With LAK, we obtain for half-Heusler LiMgP [F-43m] a heat of formation of -0.9 eV/atom.
Calculations on Mg3N2 [P-3m1] with HSE yield a calculated bandgap energy of 2.8 eV. As measured, Mg3N2 (Ia-3) has a band gap of 2.8 eV.